We ran rVV10 on Ta₃CS₂ (Amm2) (remark: doubtful: it includes the strain energy of another functional's geometry) and found that its heat of formation is -0.36 eV per atom.
We ran GGA-PBE on WMnSb₂ (P-3m1) (1.5 GPa) and found that its unit-cell parameter a is 4.173 Å, its c is 5.458 Å, its ρ is 9.733 g/cm³, its average nearest-neighbor distance ⟨d_NN⟩ is 2.744 Å, its shortest Sb–X distance (X in the first shell) is 2.760 Å and its d_max from Sb to its first coordination shell is 2.777 Å.
When wurtzite SiGe (P63mc) (+2% uniaxial strain along [1-100], other dimensions held) is calculated with PW91, the E(ε) − E(0) is 4.185 meV atom⁻¹ and the axial stress under uniaxial loading (tensile positive) is 3.001 GPa.
Experimentally, CuSe (P63/mmc) has a volume of 19.31 Å³/atom (diffraction). We ran PBE+D3(BJ) on orthorhombic CuSe and found that its V/N is 19.1 A^3/atom.
We ran MS2 on ordered ScGa₀.₅Al₀.₅O₃ (R3) (biaxially strained by +1.5% in the (0001) plane) (remark: doubtful) and found that its orientationally averaged effective hole mass (harmonic average) is 1.125 m_e.
We ran HSE on an ultrathin sheet of ordered Sn₀.₅Ge₀.₅Se and found that its theoretical E_gap is 1.27 eV.
We ran GGA-PBE on Cr₂BiYO₆ (R3) (biaxially strained by +3.6% in the (0001) plane) and found that its V/N is 13.0 A^3/atom.
When WRh3 (P63/mmc) is calculated with DFT-LDA, the average DOS within approximately ±0.2 eV of the Fermi level is 0.776 states/eV per atom.
We ran GGA-PBEsol on Sn2GeSi (Pmm2) (+1.5% biaxial strain in the (100) plane) and found that its average DOS within approximately ±0.2 eV of the Fermi level is 0.088 states/eV per atom, its E(ε) − E(0) is 4.275 meV atom⁻¹ and its mean in-plane stress (negative in compression) is 1.612 GPa.
We ran GGA-PBE on PbHg6Te7 (R3m) and found that its ρ is 7.107 g/cm³, its average nearest-neighbor distance ⟨d_NN⟩ is 2.901 Å, its unit-cell parameter a is 4.721 Å, its c is 83.67 Å and its average Te-site bond length (first coordination sphere) is 2.912 Å.
We ran rVV10 on PbZnSe2 (P3m1) and found that its V/N is 30.7 A^3/atom.
When HfSiC₂ (P3m1) is calculated with TPSS (remark: doubtful: it includes the strain energy of another functional's geometry), the heat of formation is -0.16 eV per atom.
We ran PBE+D3(BJ) on AlCuCl₄ (P2/m) (ε_[100] = +2.4%, uniaxial) and found that its E(ε) − E(0) is 0.586 meV atom⁻¹ and its axial stress under uniaxial loading (tensile positive) is 0.515 GPa.
We ran SevenNet-l3i5 (machine-learned potential) on Zr₂MgO₅ (Cmcm) and found that its Hill-averaged shear modulus G_H is 56.67 GPa and its aggregate Young's modulus Y (VRH) is 149.8 GPa.
When IrTaO₄ (Cmmm) is calculated with GGA-PBE (remark: doubtful: it includes the strain energy of another functional's geometry), the heat of formation is -1.89 eV per atom.
We ran r2SCAN+rVV10 on NbMoCo6 (P-6m2) (remark: doubtful: it includes the strain energy of another functional's geometry) and found that its heat of formation is 0.05 eV per atom.
When AlMnMgO₄ (Imma) is calculated with r²SCAN, the total magnetic moment per atom is 0.00 μB/atom.
We ran SevenNet-l3i5 (machine-learned potential) on SnZrPb₂O₆ (P4/mmm) and found that its V/N is 14.5 A^3/atom.
We ran DFT-LDA on an ultrathin sheet of CoO₂ (uniaxially strained in-plane by +3.2%, normal to a shortest lattice vector, remaining dimensions unchanged) and found that its workfunction is 7.92 eV.
When NiRu (P4/mmm) is calculated with r²SCAN, the V/N is 12.1 A^3/atom.
We ran GGA-PBE on TaNbN2 (Imm2) and found that its heat of formation is -1.14 eV per atom.
When NiIr₂HfSi₄ (Pm) is calculated with r²SCAN, the ρ is 10.15 g/cm³, the average nearest-neighbor distance ⟨d_NN⟩ is 2.383 Å, the unit-cell parameter a is 5.502 Å, the lattice parameter b is 3.660 Å, the c is 5.961 Å and the ∠(a, c) of the conventional cell is 90.71 °.
When Al₂EuSi₂ (P-3m1) (ε_[0001] = +1.5%, uniaxial) is calculated with GGA-PBE, the largest atomic spin magnetic moment is 6.509 μB, the E(ε) − E(0) is 1.100 meV atom⁻¹ and the axial stress under uniaxial loading (tensile positive) is 1.248 GPa.
Measurements on unstrained PbGeO3 (R-3) find a volume of 17.08 Å³/atom (293 K, diffraction). When PbGeO₃ (Cm) (ε_[100] = -2%, uniaxial) is calculated with DFT-LDA, the V/N is 14.1 A^3/atom.
We ran PET-OMat-S (machine-learned potential) on Cu2CdSnO4 (P-3m1) (+3.6% biaxial strain in the (0001) plane) and found that its V/N is 15.8 A^3/atom.
When AlBN₂ (Pmmn) (2 GPa) is calculated with rev-vdW-DF2, the unit-cell parameter a is 2.764 Å, the lattice parameter b is 5.227 Å, the c is 5.056 Å, the ρ is 2.992 g/cm³, the average nearest-neighbor distance ⟨d_NN⟩ is 1.557 Å and the shortest B–X distance (X in the first shell) is 1.459 Å.
When 6R-CaSi2 (R-3m) is calculated with LAK, the average DOS within approximately ±0.2 eV of the Fermi level is 0.128 states/eV per atom.
We ran GGA-PBEsol on CsBrF₆ (R-3) (ε_[0001] = -0.75%, uniaxial) and found that its ε(0) is 6.7.
Experiment gives BaSi2 (P-3m1) a volume of 25.20 Å³/atom (diffraction). We ran GGA-PBE on trigonal BaSi₂ (P-3m1) and found that its V/N is 25.6 A^3/atom.
When PdCu4Al4Sn (Cm) (+1.5% biaxial strain in the (001) plane, other dimensions held) is calculated with PET-OMat-S (machine-learned potential), the E(ε) − E(0) is 5.096 meV atom⁻¹ and the mean in-plane stress (negative in compression) is 3.427 GPa.
When Ga₃AsP₂O₁₂ (C2) is calculated with r²SCAN, the CBM effective mass is 0.58 m_e.
We ran PW91 on ordered In₀.₅Ga₀.₅P (P4/mmm) and found that its average DOS within approximately ±0.2 eV of the Fermi level is 0.336 states/eV per atom.